compound & symmetry & case & theory & result & lab value \\
\hline
Pd$_3$PtMg$_2$(100) slab & Cmmm & film thickness 6.0 Å & r2SCAN+SOC & vacuum work function 4.54 eV & - \\
Hf2TiS2Se4 & C2/m & sheet, 1 layer & HSE06+D3 & electron affinity (EA) 5.10 eV & - \\
NbY$_4$N$_5$(110) slab & I4 & film thickness 10.6 Å & DFT (r2SCAN) & density of electronic states g(E) within roughly 0.2 eV on either side of the Fermi level 0.353 states/eV per atom & - \\
SrIn2O4 & Fd-3m & - & hybrid DFT (HSE06) & volume 15.1 Å3/atom & SrIn2O4 (Pnma): volume = 13.10 Å³/atom (diffraction) \\